## Mg7ZnO8 (space group P2/m), at 3 GPa
SevenNet-0 (machine-learned potential) results
mean atomic volume: 9.5 Å³ per atom

## Cu3Sb2 (space group Pn-3m)
PET-OMat-S (machine-learned potential) results
remark: without LO-TO splitting
maximum zone-center phonon frequency (no LO-TO splitting): 207 cm⁻¹

## monoclinic Nb3CrN4 (space group C2/m)
PBEsol results
remark: not the ground state
net magnetization: 0.29 μB per atom

## Mn2AsPO6, sheet
PBEsol results
remark: not the ground state; doubtful
CBM depth below vacuum: 3.67 eV

## monoclinic YSc2AlN4 (space group Cm), biaxially strained by -0.75% in the (100) plane
r2SCAN+rVV10 results
harmonic average of the effective mass of holes over crystal directions: 0.563 m_0

## tetragonal BaSrHf2O6 (space group P4/mmm), biaxially strained by +1.5% in the (001) plane
r²SCAN results
average in-plane stress (tensile positive): 5.638 GPa

## rhombohedral In3AlO6 (space group R3)
PBEsol results
remark: doubtful: it includes the strain energy of another functional's geometry
heat of formation: -1.98 eV/atom

## monoclinic InSc3O6 (space group Cm), biaxially strained by +3.6% in the (010) plane
PBE results
maximum first-shell bond length around oxygen: 2.444 angstrom
out-of-plane strain ε_⊥ for the (010) orientation: -1.889 %

## NiSbS3, nanosheet
revPBE results
calculated bandgap energy: 0.18 eV

## zinc-blende cuprous chloride (space group F-43m), uniaxial [001] strain of -2%
GW (G₀W₀@PBE) results
calculated bandgap energy: 1.67 eV
observed: unstrained CuCl (F-43m): band gap 3.3 eV (approximate)

## monoclinic Cd2SeTe (space group Cm), biaxially strained by -2% in the (001) plane
PBEsol results
remark: doubtful: the gap is so narrow that the bands may be inverted
harmonic average of the effective mass of holes over crystal directions: 0.114 m_0

## tetragonal SrBeTiPb2 (space group P4/nmm), +1.5% biaxial strain in (001), no Poisson relaxation
PBE results
remark: doubtful
mean density of states in a window of roughly ±0.2 eV centred on E_F: 0.681 states/eV per atom
maximum spin magnetic moment on a single atom: 1.071 Bohr magnetons
average in-plane stress (tensile positive): 1.205 GPa

## rhombohedral YGa2AlO6 (space group R3)
PBE results
remark: doubtful: it includes the strain energy of another functional's geometry
heat of formation: -2.45 eV/atom

## ZrTi2N3 (space group I4/mmm), -4.5% uniaxial strain along [100], other dimensions held
PBEsol results
mean density of states in a window of roughly ±0.2 eV centred on E_F: 0.361 states/eV per atom
strain energy E_s: 37.25 meV/atom
tension-positive uniaxial stress: -26.81 GPa

## WGeSiO6 (space group P2), +3% uniaxial strain along [001], other dimensions held
PBE results
strain energy E_s: 4.746 meV/atom
tension-positive uniaxial stress: 3.447 GPa

## hexagonal YAg2 (space group P6/mmm)
PBEsol results
elastic constant C13: 49.95 GPa
elastic constant C33: 77.96 GPa
elastic constant C44: 24.28 GPa
Voigt-Reuss-Hill Poisson ratio ν_VRH: 0.361
longitudinal wave speed c_L in a polycrystal: 3.668 km/s
transverse acoustic velocity v_T in polycrystalline form: 1.711 km/s

## Pb2Hg2S3Se (space group P3m1), at 3 GPa
HSE06@PBE results
remark: doubtful: the step to a band edge, which was taken from another method's bands, may not hold here
calculated bandgap energy: 1.13 eV

## trigonal LuInGa2O6 (space group P-3m1)
rSCAN results
remark: doubtful: it includes the strain energy of another functional's geometry
heat of formation: -2.46 eV/atom

## Sr2SnPbO6 (space group I4/m)
WC results
calculated lowest direct band-gap energy E_dir: 0.948 eV

## alpha-magnesium sulphate, uniaxial [010] strain of -0.75%
PBEsol results
mean atomic volume: 11.0 Å³ per atom
observed: unstrained MgSO4 (Cmcm): volume 10.96 Å³/atom (4 K, diffraction)

## AuCuSn2 (space group Pmma)
SevenNet-0 (machine-learned potential) results
remark: without LO-TO splitting
maximum zone-center phonon frequency (no LO-TO splitting): 164 cm⁻¹

## cubic La2ScRuO6 (space group Fm-3m)
rSCAN results
net magnetization: 0.10 μB per atom

## trigonal GeZrCSn (space group P3m1)
WC results
remark: doubtful: it includes the strain energy of another functional's geometry
heat of formation: 0.40 eV/atom

## MgZn2O3 (space group Imm2), +1.8% shear strain between [001] and [100]
PBE results
calculated bandgap energy: 1.41 eV
observed: MgZn2O3 (alloy, P63mc): band gap 3.99 eV (film, optical transmission)